crystal	space group	system	functional	volume per atom [Å³ per atom]	experimental value
Li₂PbMgP₂O₈	P3̄	-0.8% [112̄0] uniaxial strain	DFT (PBE)	11.1	-
CoRu3Si8	Pm-3m	-	DFT (PBE)	14.7	-
2H-GaCuO₂	-	-	DFT (PBEsol)	10.9	GaCuO2 (R-3m): volume 11.32 Å³/atom (diffraction)
Zr₆CuZn	Pm3̄	-	SevenNet-0 (machine-learned potential)	20.7	-